Computed values

When Cu3Ti-type Cu₃Sn is calculated with MACE-MPA-0 (machine-learned potential), the V/N is 14.4 Å³ per atom. Experiment gives it a volume of 14.05 Å³/atom (diffraction). When the (001) facet of Rh₃In (Pmmn) (9.5 Å film) is calculated with r2SCAN, the average nearest-neighbour interatomic distance is 2.663 Å, the film thickness measured between the outermost atomic centers is 8.134 Å and the smallest interatomic separation is 2.554 Å. When the (101) facet of CaTaIr (P4/nmm) (3.7 Å film) is calculated with PBEsol, the surface formation energy is 1.65 J m⁻². When BiSbS₂I₂ (Pmn2₁) is calculated with LDA, the computed energy gap is 1.46 eV. We ran rSCAN on Sr₂FeO₃Cl (P4/nmm) and found that its near-Fermi-level density of states (DOS, window half-width ≈ 0.4 eV) is 0.114 states/eV per atom, its spin polarization P close to the Fermi level is -48.86 % and its maximum local spin moment is 3.967 μ_B. In experiments on it, the ordered moment is 3.93 μB (for Fe, at 4 K, by neutron diffraction, on a powder). We ran r2SCAN on a neutral Al-on-Ta antisite defect (AlTa) (site 2 of 2) in Ta₂MoAlN₂ (P2₁/m) (24-atom cell) and found that its average outward relaxation of the first-neighbor shell around the defect is -0.062 Å and its max. displacement of host atoms is 0.117 Å. When Cu₃AgIn₄Te₈ (R3m) is calculated with r2SCAN, the near-Fermi-level density of states (DOS, window half-width ≈ 0.4 eV) is 0.134 states/eV per atom and the enthalpy of mixing ΔH_mix from the R3m end members CuInTe₂ and AgInTe₂ is 0.695 meV atom⁻¹. We ran r2SCAN on the (010) facet of Zr₂ZnAl (Amm2) (10.1 Å film) and found that its vacuum work function is 3.28 eV.